When Na<sub>2</sub>PtTe<sub>2</sub> [No. 36] is calculated with r²SCAN, the calculated energy band gap is 0.96 eV.
When TlI-type silver chloride is calculated with HSE06, the calculated energy band gap is 1.86 eV. In the lab, AgCl (Fm-3m) shows a band gap of 3.25 eV (0 K, indirect).
When defect chalcopyrite mercury thiogallate [No. 82] is calculated with evGW0, the calculated energy band gap is 3.14 eV. Experimentally, it has a band gap of 2.84 eV (single crystal, photoelectric measurements).
When Na2SrZnSb2 [Pmn21] is calculated with HSE06, the calculated energy band gap is 0.97 eV.
When MgBe<sub>2</sub>Cl<sub>6</sub> [No. 15] is calculated with r²SCAN, the calculated energy band gap is 6.26 eV.
We ran HSE06 on Cu2SiSe3 [Cc] and found that its calculated energy band gap is 1.40 eV.
When pertechnetyl fluoride (TcO<sub>3</sub>F) [No. 113] is calculated with HSE06, the calculated energy band gap is 3.57 eV.
We ran HSE06 on CsNa<sub>2</sub>Bi [No. 59] and found that its calculated energy band gap is 0.48 eV.
When ordered Ba<sub>0.5</sub>Sr<sub>0.5</sub>O [No. 166] is calculated with DD-r2SCANH with spin-orbit coupling, the calculated energy band gap is 5.05 eV.
When Na<sub>2</sub>Nb<sub>4</sub>O<sub>11</sub> [No. 35] is calculated with GW (G₀W₀@r2SCAN), the calculated energy band gap is 3.59 eV. Experimentally, Na2Nb4O11 (C2/c) has a band gap of 3.6 eV (powder).
When Ba<sub>4</sub>Nb<sub>10</sub>O<sub>25</sub> [No. 82] is calculated with r²SCAN, the calculated energy band gap is 0.00 eV.
We ran r2SCAN+rVV10 on zirconium monobromide (ZrBr) [No. 166] and found that its calculated energy band gap is 0.00 eV.